DFT results

| Compound | Symmetry | System | experimental value | Functional | Calculated band gap Eg [eV] |
|---|---|---|---|---|---|
| monoclinic TiSiN2O | Cc | ε_biax = +2.4% in the (001) plane, all other strains zero | - | HSE06+D3(BJ) | 3.57 |
| cubic zirconium carbide | Fm-3m | keeping the TiC lattice | - | SCAN | 0.00 |
| rhombohedral SnGe | R-3m | ε_biax = +3% in the (0001) plane, all other strains zero | - | revTPSS | 0.00 |
| cubic K2Sn2O3 | - | +1.6% (111) biaxial strain | - | HSE06@PBE | 1.86 |
| magnesium metagermanate ilmenite | - | - | MgGeO3 (Pbca): optical gap = 5.68 eV (polycrystal, 295 K, diffuse reflectance) | revPBE+D3(BJ) | 3.70 |
| cubic SrTiO3 | Pm-3m | - | band gap = 3.1 eV (cubic perovskite) | HSE06 | 3.17 |
| InAl3O6 | R3 | - | - | HSE06@PBE | 5.42 |
| NaCuO | I4/mmm | +2% biaxial strain in the (001) plane, other dimensions held | - | PBE | 1.26 |